{"formula": "K2SrO2", "sg": "Pbcn", "xc": "r²SCAN+rVV10", "E_f [eV atom⁻¹]": -1.84}
{"formula": "Sb2SiO5", "sg": "Cmc2_1", "xc": "DD-r²SCANH with spin-orbit coupling", "offset of the lowest direct gap above the band gap computed with DD-r²SCANH [eV]": 0.09}
{"formula": "LiCu5Mg3Zn4Al4Se16", "sg": "P1", "xc": "HSE", "computed smallest direct band-gap energy E_g,dir [eV]": 1.64}
{"formula": "Ba6Ru3O14", "sg": "P3", "xc": "r²SCAN", "E_f [eV atom⁻¹]": -2.13}
{"formula": "Pd2TlP2", "sg": "I4/mmm", "xc": "r²SCAN", "volume per atom [Å³/atom]": 20.9}
{"formula": "FeZr6Br12", "sg": "R-3", "case": "(3-1-21) slab", "xc": "r²SCAN+rVV10", "vacuum work function [eV]": 3.63}
{"formula": "K2LiVSe4", "sg": "Fddd", "xc": "HSE", "computed smallest direct band-gap energy E_g,dir [eV]": 2.03, "computed E_g^SOC [eV]": 2.01}
{"formula": "SrCoAl4", "sg": "Pmma", "xc": "r²SCAN", "calculated density [g/cc]": 3.74, "energy above the lowest-energy combination of other phases [meV atom⁻¹]": 26, "cohesive energy (E_coh) [eV atom⁻¹]": 3.84, "N(E_F) [per eV per atom]": 0.36}
{"formula": "Sc2NiSi6", "sg": "Cmmm", "case": "(100) slab, spin-restricted", "xc": "r²SCAN", "surface energy [J/m²]": 1.44}
{"formula": "Y2Zn3", "sg": "Cmcm", "case": "(131) slab", "xc": "r²SCAN", "surface energy [J/m²]": 1.12}
{"formula": "ScNiPd4Pt8", "sg": "P-1", "xc": "r²SCAN", "volume per atom [Å³/atom]": 15.1}
{"formula": "Sr2Cd(PO4)2", "sg": "R3", "xc": "HSE", "computed smallest direct band-gap energy E_g,dir [eV]": 4.96, "computed E_g^SOC [eV]": 4.82}
{"formula": "KAu", "sg": "Pm-3m", "xc": "r²SCAN+rVV10", "modulus of rigidity [GPa]": 11, "Young's modulus (Y) [GPa]": 29}
{"formula": "KNa11Rh6F36", "sg": "P1", "xc": "r²SCAN", "remark": "the magnetic order is undecided", "maximum atomic magnetic moment μ_max [μ_B]": 0.58, "saturation magnetization [T]": 0.03, "energetic preference for ferromagnetism over the lowest-lying alternative ordering [meV per magnetic atom]": -1}
{"formula": "L21 Fe2NbAl", "xc": "HSE", "computed smallest direct band-gap energy E_g,dir [eV]": 1.18, "computed E_g^SOC [eV]": 1.12}
{"formula": "SiC", "sg": "Pbca", "xc": "r²SCAN", "volume per atom [Å³/atom]": 10.4, "lab value": "SiC (R3m): volume 10.33 Å³/atom (diffraction)"}
{"formula": "Zn3AsTe2", "sg": "Pbca", "xc": "r²SCAN+rVV10", "magnetization M [μB per atom]": 0.00}
{"formula": "KTa8C8", "sg": "I4/mmm", "xc": "r²SCAN", "compression modulus [GPa]": 194}
{"formula": "In9Se8", "sg": "R-3m", "xc": "r²SCAN+rVV10", "percentage of total facet area from the dominant form in the equilibrium morphology [%]": 72, "elongation of the equilibrium morphology": 1, "5 nm particle formation energy [eV atom⁻¹]": -0.479}
{"formula": "TaGeSi", "sg": "P6_122", "xc": "r²SCAN", "magnetization M [μB per atom]": 0.00}
{"formula": "Ag7GdFeV7O8F32", "sg": "P1", "xc": "a learned potential, on a structure that the potential relaxed and DFT didn't", "MLIP-relaxed volume (no DFT relaxation) [Å³/atom]": 12.76, "formation energy from a machine-learning potential on its own relaxed structure without DFT relaxation [eV atom⁻¹]": -2.392, "ML-potential decomposition energy (negative if stable, structure relaxed by the potential and not by DFT) [meV atom⁻¹]": 43}
{"formula": "Mg2CrO5", "sg": "C2/m", "xc": "r²SCAN", "magnetization M [μB per atom]": 0.00}
{"formula": "HfTi2Hg4", "sg": "I4mm", "xc": "r²SCAN", "modulus of rigidity [GPa]": 38, "Young's modulus (Y) [GPa]": 102}
{"formula": "Mo2SnB2", "sg": "I-4m2", "xc": "r²SCAN", "magnetization M [μB per atom]": 0.00}